Simulation summary

PBE run on monoclinic HgGaSeTe (C2) finished: volume = 39.1 Å³ per atom
PBE run on orthorhombic HfNiSi4 (hafnium nickel silicide) (Amm2), at 4 GPa finished: volume = 14.1 Å³ per atom
PBE run on rhombohedral ZrMoSi2 (zirconium molybdenum silicide) (R-3m) finished: volume = 17.5 Å³ per atom
PET-OMat-S (machine-learned potential) run on rhombohedral RuAl3 intermetallic (R-3m) finished: volume = 15.4 Å³ per atom
GFN1-xTB (tight binding) run on trigonal ordered GaP0.75As0.25 (P3m1) finished: volume = 22.9 Å³ per atom
PBE+D4 run on trigonal Cd6SSe5 (P3m1) finished: volume = 28.5 Å³ per atom
PET-OMAD-S (machine-learned potential) run on tetragonal ordered Mg0.5Cd0.5Te (P-4m2) finished: volume = 33.8 Å³ per atom
PET-OMAD-S+D3(BJ) (machine-learned potential) run on rhombohedral YSc2In2N5 (yttrium scandium indium nitride) (R3m) finished: volume = 12.0 Å³ per atom
r2SCAN run on hexagonal NbP (niobium phosphide) (P-6m2), -1.5% biaxial strain in the (10-10) plane finished: volume = 15.7 Å³ per atom
PET-OMAD-S+D3(BJ) (machine-learned potential) run on Li2RhInO4 (P-3m1) finished: volume = 12.2 Å³ per atom
PET-OMAD-S (machine-learned potential) run on trigonal ordered Cd0.5Zn0.5Se0.25S0.25Te0.5 (P3m1) finished: volume = 27.2 Å³ per atom
PBE run on cubic Mo6AlSi (molybdenum aluminum silicide) (Pm-3) finished: volume = 15.0 Å³ per atom
PET-OMAD-S (machine-learned potential) run on β′-AgZn (Pm-3m), +0.5% uniaxial strain along [111] finished: volume = 15.2 Å³ per atom [experiment: unstrained AgZn (Pm-3m): volume = 15.72 Å³/atom (diffraction)]
PBE run on hexagonal HfZrWC (hafnium zirconium tungsten carbide) (P-6m2), -3% uniaxial strain along [0001] finished: volume = 16.3 Å³ per atom
PBE run on trigonal AgInAu2Sn intermetallic (P3m1), at 6 GPa finished: volume = 21.0 Å³ per atom
PET-OMAD-S (machine-learned potential) run on TiSi2O6 (C222), at 2 GPa finished: volume = 15.4 Å³ per atom
AM05 run on rhombohedral ordered HgS0.5Te0.5 (R-3m), at 3 GPa finished: volume = 22.9 Å³ per atom
SevenNet-l3i5 (machine-learned potential) run on hcp Cu, at 4.5 GPa finished: volume = 11.5 Å³ per atom [experiment: Cu (Fm-3m) at ambient pressure: volume = 11.81 Å³/atom (diffraction)]
r2SCAN run on rhombohedral ordered Sn0.5Si0.5O2 (R-3m) finished: volume = 22.3 Å³ per atom
PET-OMAD-S+D3(BJ) (machine-learned potential) run on trigonal Bi6Te5Se (P3m1), -3% biaxial strain in the (0001) plane finished: volume = 30.2 Å³ per atom
PBEsol+SOC run on CuSbS2 (R-3m) finished: volume = 18.1 Å³ per atom [experiment: CuSbS2 (Pnma): volume = 20.69 Å³/atom (diffraction)]
AM05 run on diamond-cubic Ge (Fd-3m) finished: volume = 22.9 Å³ per atom [experiment: volume = 22.64 Å³/atom (298 K, diffraction)]
PBE run on monoclinic TiPt2CoSi4 (titanium platinum cobalt silicide) (Pm), +1.5% uniaxial strain along [010] finished: volume = 14.7 Å³ per atom
PBEsol run on trigonal MgCd5Se3Te3 (P3m1) finished: volume = 30.8 Å³ per atom